{"formula": "LiI", "sg": "Fm-3m", "case": "at 1 GPa", "expt.": "LiI (rock salt, Fm-3m) at ambient pressure: band gap = 6.1 eV (mostly low-temperature values)", "xc": "PBE0@PBE", "calculated direct band gap [eV]": 6.156}
{"formula": "wurtzite AlN", "sg": "P63mc", "case": "at 5 GPa", "expt.": "AlN (wurtzite, P63mc) at ambient pressure: band gap = 5.9 eV (300 K)", "xc": "HSE06@PBE", "calculated direct band gap [eV]": 5.765}
{"formula": "BN", "sg": "F4̄3m", "case": "at 4 GPa", "expt.": "BN (hexagonal layered, P63/mmc): smallest direct gap = 6.36 eV (film, 300 K, photocurrent excitation spectroscopy)", "xc": "WC", "calculated direct band gap [eV]": 8.904}
{"formula": "cubic perovskite CsCaBr₃", "sg": "Pm3̄m", "xc": "r²SCAN+rVV10", "calculated direct band gap [eV]": 5.406}
{"formula": "LiCuO₂", "sg": "C2/m", "xc": "PBEsol+U", "calculated direct band gap [eV]": 1.117}
{"formula": "Li₂O", "sg": "Fm3̄m", "case": "[001], [110] shear strain component = +1.5%", "xc": "WC", "calculated direct band gap [eV]": 4.982}
{"formula": "cuprite Cu₂O", "case": "under uniaxial strain of +1.5% in the [001] direction, other dimensions fixed", "expt.": "unstrained Cu2O (Pn-3m): band gap = 2.0 eV (0 K)", "xc": "HSE03", "calculated direct band gap [eV]": 1.770}
{"formula": "alpha-GeTe", "sg": "R3m", "xc": "r2SCAN", "calculated direct band gap [eV]": 0.844}